Calculated properties

Calculations on C$_2$H$_9$N$_4$O$_4$P in Cc, No. 9 (under an applied pressure of 1 GPa) with rVV10 yield a V/N of 8.6 Å^3/atom. When C2H9N4O4P (Cc) at ambient pressure is measured, the volume is 9.31 Å³/atom (293 K, diffraction).

With PET-OMat-S (machine-learned potential), we obtain for Ce$_2$Ir$_3$PdSi$_4$ in P$\bar{4}$m2, No. 115 (under an applied pressure of 10 GPa) a V/N of 16.4 Å^3/atom.

Calculations on K$_3$VTe$_4$ in I$\bar{4}$3m, No. 217 with PET-OMAD-S (machine-learned potential) yield a V/N of 36.2 Å^3/atom.

Calculations on C2H6N10S2 in P-1 (+1% biaxial strain in the (001) plane) with HSE06+D3 yield a V/N of 10.8 Å^3/atom.

Calculations on RuCoNi2Si8 in R-3m (at 3 GPa) with HISS yield a V/N of 12.8 Å^3/atom.

With LDA, we obtain for Pb$_3$CdSe$_4$ in Amm2, No. 38 (under an applied pressure of 2 GPa) a V/N of 24.5 Å^3/atom.

With HSE03, we obtain for Sr$_3$MgO$_4$ in Pm$\bar{3}$m, No. 221 a V/N of 15.7 Å^3/atom.

With r²SCAN, we obtain for In2SnF6 in C2/m a V/N of 18.4 Å^3/atom.